Q: What does PBE give for TiCo (#166)?
A: The ΔE_f is -0.08 eV per atom.
In experiments on TiCo (Pm-3m), the formation enthalpy is -82.6 kJ/mol (298 K, direct synthesis calorimetry).

Task: estimate the vdW-DF-cx result for BaPbNb₂O₆ (#225).
Answer: ΔE_f -2.71 eV per atom

Task: estimate the SevenNet-l3i5 (machine-learned potential) result for Y₂Sc₃N₅ (#166).
Answer: ΔE_f -1.82 eV per atom

Q: What does r²SCAN+rVV10 give for Ba₂HfSi₂O₈ (#100) (remark: doubtful: it includes the strain energy of another functional's geometry)?
A: The ΔE_f is -3.44 eV per atom.

Task: estimate the PBE result for HfZrMoN3 (P3m1).
Answer: ΔE_f -1.21 eV per atom

Q: What does LDA+SOC give for PbSi₄CGe₄ (#160) (remark: doubtful: it includes the strain energy of another functional's geometry)?
A: The ΔE_f is 0.42 eV per atom.

Q: What does r2SCAN give for ordered Hf₀.₅Zr₀.₅NbO₄ (#38)?
A: The ΔE_f is -3.20 eV per atom.

Task: estimate the PET-MAD-S 1.6 (machine-learned potential) result for SnGe₂Se₃ (#156) (remark: doubtful: it relaxed to a cell whose proportions differ from the given one's by over 8%).
Answer: ΔE_f -0.24 eV per atom

Task: estimate the LDA result for ordered Sn₀.₇₅Ge₀.₂₅Se (#139).
Answer: ΔE_f -0.32 eV per atom

Task: estimate the LDA result for Sn5S3Te2 (I4/mmm).
Answer: ΔE_f -0.37 eV per atom

Q: What does r2SCAN give for Ga₂AlPAs₂ (#156)?
A: The ΔE_f is -0.54 eV per atom.

Q: What does PBEsol give for RbFePBr (Cc) (remark: doubtful)?
A: The ΔE_f is -0.51 eV per atom.

Task: estimate the PBE result for Al₆N₅P (#8) (remark: doubtful: it includes the strain energy of another functional's geometry).
Answer: ΔE_f -1.12 eV per atom

Q: What does PET-OMat-S (machine-learned potential) give for rock-salt GeC (remark: doubtful: it includes the strain energy of another functional's geometry)?
A: The ΔE_f is 1.21 eV per atom.

Task: estimate the SCAN result for AuCu₃As₂ (#115) (remark: doubtful: it includes the strain energy of another functional's geometry).
Answer: ΔE_f 0.05 eV per atom

Q: What does r2SCAN give for ordered Hf₀.₅Zr₀.₅C (#8)?
A: The ΔE_f is -1.12 eV per atom.

Task: estimate the LDA result for KBiF4 (R-3m).
Answer: ΔE_f -2.88 eV per atom

Task: estimate the vdW-DF-cx result for In₂Al₂BN₅ (#160) (remark: doubtful: it includes the strain energy of another functional's geometry).
Answer: ΔE_f -0.67 eV per atom

Task: estimate the r2SCAN result for FeCoPd (#156) (remark: doubtful: it includes the strain energy of another functional's geometry).
Answer: ΔE_f 0.05 eV per atom

Task: estimate the vdW-DF-C09 result for W₂MoReS₈ (#187) (remark: doubtful: it includes the strain energy of another functional's geometry).
Answer: ΔE_f -1.07 eV per atom

Q: What does PET-OMat-S (machine-learned potential) give for BaCuP (#194)?
A: The ΔE_f is -0.74 eV per atom.

Task: estimate the PET-OMat-S (machine-learned potential) result for GeInSbS4 (I-4m2).
Answer: ΔE_f -0.24 eV per atom

Task: estimate the SevenNet-0 (machine-learned potential) result for CaSnS₂ (#166).
Answer: ΔE_f -1.21 eV per atom

Task: estimate the PBE result for B2 TiCu (initially CsCl-type).
Answer: ΔE_f -0.05 eV per atom
Experimentally, TiCu (P4/nmm) has a formation enthalpy of -22.2 kJ/mol (powder, calorimetry).